When B2 RhY (Pm3̄m) (under uniaxial strain of -2.25% in the [001] direction, other dimensions fixed) is calculated with LDA, the density of states within about 0.2 eV of the Fermi energy is 0.501 states/eV per atom, the strain energy is 4.128 meV per atom and the stress along the uniaxial loading direction (positive for tension) is -3.743 GPa.
We ran LDA on MoTi (Cmmm) (under uniaxial strain of +1% in the [010] direction, other dimensions fixed) and found that its density of states within about 0.2 eV of the Fermi energy is 1.091 states/eV per atom, its Fermi-surface average of v_F is 4.816 10⁵ m/s, its strain energy is 1.075 meV per atom and its stress along the uniaxial loading direction (positive for tension) is 2.803 GPa.
When RuTiSr₂O₆ (I4/m) is calculated with optB86b-vdW, the density of states within about 0.2 eV of the Fermi energy is 0.560 states/eV per atom.
When VWO₄ (Cmmm) is calculated with LAK, the density of states within about 0.2 eV of the Fermi energy is 0.261 states/eV per atom, the spin polarization near E_F is 72.68 % and the highest spin moment of any atom is 1.802 μB.
We ran PBEsol on hcp Ni (+3% equibiaxial strain in (0001), other strain components zero) and found that its density of states within about 0.2 eV of the Fermi energy is 2.152 states/eV per atom, its spin polarization near E_F is -83.62 %, its highest spin moment of any atom is 0.658 μB, its strain energy is 27.76 meV per atom and its ⟨σ_∥⟩ (tension positive) is 13.27 GPa. As measured, unstrained Ni (Fm-3m) has an ordered moment of 0.6 μB (for Ni, reduced to saturation at 0 K).
We ran PBEsol on Cu₃NiPt₂ (Cm) (biaxially strained by -1% in the (001) plane) (remark: doubtful: the average over energy may be far from the value at the Fermi level itself, and can even change the other way) and found that its density of states within about 0.2 eV of the Fermi energy is 0.742 states/eV per atom.
We ran PW91 on Al₂CoRu (P4/mmm) and found that its density of states within about 0.2 eV of the Fermi energy is 0.523 states/eV per atom and its Fermi-surface average of v_F is 4.141 10⁵ m/s.
When alpha-CTa₂ (P3̄m1) is calculated with PBE, the density of states within about 0.2 eV of the Fermi energy is 0.229 states/eV per atom and the Fermi-surface average of v_F is 4.565 10⁵ m/s.
We ran PBEsol on SrTaSe₂ (P6̄m2) and found that its density of states within about 0.2 eV of the Fermi energy is 0.550 states/eV per atom, its Fermi-surface average of v_F is 3.459 10⁵ m/s, its Drude plasma energy ħω_p averaged over directions is 2.851 eV, its ab-plane unscreened plasma frequency is 3.451 eV, its directionally averaged resistivity–mean free path product is 23.84 10⁻¹⁶ Ω m² and its basal-plane resistivity scaling figure of merit (ρ_0λ) is 16.37 10⁻¹⁶ Ω m².
We ran PBE on Ta2GaAl (Pmmm) (-0.75% biaxial strain in the (001) plane) and found that its density of states within about 0.2 eV of the Fermi energy is 0.389 states/eV per atom and its Fermi-surface average of v_F is 5.810 10⁵ m/s.
When D03 Fe₃Si is calculated with r2SCAN, the density of states within about 0.2 eV of the Fermi energy is 0.668 states/eV per atom, the Fermi-surface average of v_F is 4.213 10⁵ m/s, the spin polarization near E_F is -28.29 % and the highest spin moment of any atom is 2.607 μB. When it is measured, the ordered moment is 1.35 μB (DO3 ordered, for Fe, polarized neutron diffraction).
When fcc Ta is calculated with PBE, the density of states within about 0.2 eV of the Fermi energy is 1.166 states/eV per atom and the Fermi-surface average of v_F is 5.820 10⁵ m/s.
When AuPt (Pm) is calculated with PBEsol, the density of states within about 0.2 eV of the Fermi energy is 0.821 states/eV per atom.
When YTiSi (P4/nmm) is calculated with r2SCAN, the density of states within about 0.2 eV of the Fermi energy is 0.927 states/eV per atom.
We ran GFN1-xTB (tight binding) on ZrWS₄ (P6̄m2) (remark: doubtful: it relaxed to a cell whose proportions differ from the given one's by over 8%) and found that its density of states within about 0.2 eV of the Fermi energy is 0.187 states/eV per atom.
When LaInGa (P-6m2) is calculated with PBE+D4, the density of states within about 0.2 eV of the Fermi energy is 0.554 states/eV per atom and the Fermi-surface average of v_F is 4.959 10⁵ m/s.
We ran r2SCAN on AgSbSe₂ (P4/mmm) (uniaxially strained by +1.5% along [110]) and found that its density of states within about 0.2 eV of the Fermi energy is 0.273 states/eV per atom, its Fermi-surface average of v_F is 4.034 10⁵ m/s, its strain energy is 1.611 meV per atom and its stress along the uniaxial loading direction (positive for tension) is 1.402 GPa.
We ran WC on Y2RhZn (P4/mmm) (+3% biaxial strain in the (001) plane, other dimensions held) and found that its density of states within about 0.2 eV of the Fermi energy is 0.727 states/eV per atom, its strain energy is 22.29 meV per atom and its ⟨σ_∥⟩ (tension positive) is 5.332 GPa.
When W3Mo2 (C2/m) is calculated with PBEsol, the density of states within about 0.2 eV of the Fermi energy is 0.531 states/eV per atom.
We ran PBE on Al2CoCu (P4/mmm) (+2.4% uniaxial strain along [110]) and found that its density of states within about 0.2 eV of the Fermi energy is 0.532 states/eV per atom and its Fermi-surface average of v_F is 4.184 10⁵ m/s.
We ran WC on CoRe₂Si (F4̄3m) (fixed Mn₂CoSi cell) and found that its density of states within about 0.2 eV of the Fermi energy is 0.818 states/eV per atom, its Fermi-surface average of v_F is 2.619 10⁵ m/s, its spin polarization near E_F is -21.34 % and its highest spin moment of any atom is 0.931 μB.
We ran LDA (VWN) on B2 SiRu (fixed AlRu cell) (remark: doubtful) and found that its density of states within about 0.2 eV of the Fermi energy is 0.126 states/eV per atom.
We ran PBE on CrWNb₂N₄ (Amm2) (biaxially strained by +1% in the (001) plane) and found that its density of states within about 0.2 eV of the Fermi energy is 0.368 states/eV per atom, its spin polarization near E_F is 67.57 % and its highest spin moment of any atom is 1.709 μB.
We ran rev-vdW-DF2 on ZnSiN₂ (P6̄m2) (external pressure of 1.5 GPa) and found that its density of states within about 0.2 eV of the Fermi energy is 0.416 states/eV per atom and its Fermi-surface average of v_F is 3.470 10⁵ m/s.